crystal & space group & case & method & result & experiment \\
\hline
Ag$_{3}$Au$_{3}$InSn & P-6m2 & superlattice with 1/1 periodicity & PET-OMAD-S (machine-learned potential) & Voigt–Reuss–Hill shear modulus 20.24 GPa; Hill-averaged Young's modulus 57.08 GPa; elastic stiffness constant C$_{11}$ 124.0 GPa; elastic stiffness constant C$_{12}$ 92.79 GPa; elastic stiffness constant C$_{13}$ 94.81 GPa; elastic stiffness constant C$_{33}$ 148.9 GPa & - \\
ZrTiSiGe & Pm & - & PET-OMAD-S (machine-learned potential) & bulk elastic modulus 133 GPa & - \\
La$_{2}$PbSn$_{5}$ & Pmmm & - & PBEsol & E$_{f}$ -0.62 eV per atom & - \\
SrSe$_{2}$ & I4/mmm & - & MACE-MPA-0 (machine-learned potential) & atomic volume 31.8 Å³ per atom & - \\
Zn4TeSSe2 & No. 156 & 1 + 1 superlattice & LDA & calculated bandgap 0.45 eV & - \\
FePdPt$_{2}$ & P4/mmm & - & EAM (force field) & bulk elastic modulus 260 GPa & - \\
cubic niobium stannide & - & - & r²SCAN & atomic volume 18.6 Å³ per atom & volume 18.49 Å³/atom (diffraction) \\
FeRuSiP & Pm & superlattice with 1/1 periodicity & r²SCAN & electronic DOS in a window of about ±0.4 eV centered on the Fermi energy 0.445 states/eV per atom; spin polarization around the Fermi energy -41.65 %; largest atomic spin magnetic moment 1.077 μ_B & - \\